Computed values

Ta2RhGa3 [P63/mmc] by DFT-r2SCAN => average volume per atom 15.1 Å³ per atom
Na2CuFeF7 [Cc, monoclinic] by r2SCAN+U => average volume per atom 12.5 Å³ per atom; vs experiment: Na2CuFeF7 (C2/c): volume 12.72 Å³/atom (293 K, diffraction)
FePaF6 [Immm, orthorhombic] by r2SCAN+U => average volume per atom 19.4 Å³ per atom
NaPa2UO8 [F222, orthorhombic] by DFT-r2SCAN => average volume per atom 12.8 Å³ per atom
BaNiNp2S4 [Cmcm] by DFT-r2SCAN => average volume per atom 23.3 Å³ per atom
ScNi3B2 [Imma, orthorhombic] by DFT-r2SCAN => average volume per atom 10.2 Å³ per atom
HfPt9Sn2 [P4/mmm] by DFT-r2SCAN => average volume per atom 16.2 Å³ per atom
Ba2SrCr2O6 [I4/mmm, tetragonal] by r2SCAN+U => average volume per atom 14.7 Å³ per atom
NbV3Pd12 [P4/mmm] by DFT-r2SCAN => average volume per atom 14.8 Å³ per atom
C6H10Br2HgN2S4 [P-1] by r2SCAN+rVV10 => average volume per atom 13.7 Å³ per atom; vs experiment: volume 14.02 Å³/atom (293 K, diffraction)
CuAuF5 [P-1] by DFT-r2SCAN => average volume per atom 13.7 Å³ per atom; vs experiment: volume 13.74 Å³/atom (diffraction)
Hf4InSn [Cmmm, orthorhombic] by DFT-r2SCAN => average volume per atom 22.0 Å³ per atom
HfTa3V8 [P3m1] by DFT-r2SCAN => average volume per atom 15.2 Å³ per atom
SrRh2Zn [R-3m, rhombohedral] by DFT-r2SCAN => average volume per atom 22.2 Å³ per atom
FrAgGeO3 [C2/m, monoclinic] by DFT-r2SCAN => average volume per atom 22.9 Å³ per atom
CaLaMg6 [Amm2, orthorhombic] by DFT-r2SCAN => average volume per atom 27.4 Å³ per atom
NaAgCrBr6 [P312, trigonal] by r2SCAN+U+rVV10 => average volume per atom 27.2 Å³ per atom
Cs2KRuO4 [I-4] by DFT-r2SCAN => average volume per atom 22.2 Å³ per atom
Tl2ZnMnBr6 [I4, tetragonal] by r2SCAN+U+rVV10 => average volume per atom 28.4 Å³ per atom
LiAcPd2Ge2 [P-3m1, trigonal] by DFT-r2SCAN => average volume per atom 19.6 Å³ per atom
Sr2MgZn2Sn2(PO4)4 [P1, triclinic] by DFT-r2SCAN => average volume per atom 14.5 Å³ per atom
CmTlPo2 [R-3m, rhombohedral] by r2SCAN+rVV10 => average volume per atom 37.2 Å³ per atom
C36H30Cl4O2P2Ti [P-1, triclinic] by r2SCAN+rVV10 => average volume per atom 11.1 Å³ per atom
AgAsS2 [Cc, monoclinic] by DFT-r2SCAN => average volume per atom 21.3 Å³ per atom; vs experiment: AgAsS2 (R-3): volume 21.44 Å³/atom (diffraction)
ZrTa2Ga4 [I4/mmm, tetragonal] by DFT-r2SCAN => average volume per atom 16.9 Å³ per atom
CoPa2MoO8 [I-4, tetragonal] by r2SCAN+U => average volume per atom 12.0 Å³ per atom
C18H8F2S2 [P2_1/c, monoclinic] by r2SCAN+rVV10 => average volume per atom 10.6 Å³ per atom
Hf2FeNi9 [P4/mmm, tetragonal] by DFT-r2SCAN => average volume per atom 12.0 Å³ per atom
Rb6Br2Cl3F [C2/m, monoclinic] by r2SCAN+rVV10 => average volume per atom 34.6 Å³ per atom
MgCo2In5 [P4_2/m, tetragonal] by DFT-r2SCAN => average volume per atom 20.1 Å³ per atom
Eu2RhIrSn4 [Amm2] by DFT-r2SCAN => average volume per atom 23.2 Å³ per atom
C10H18O6Zn [P2_1/c, monoclinic] by r2SCAN+rVV10 => average volume per atom 8.5 Å³ per atom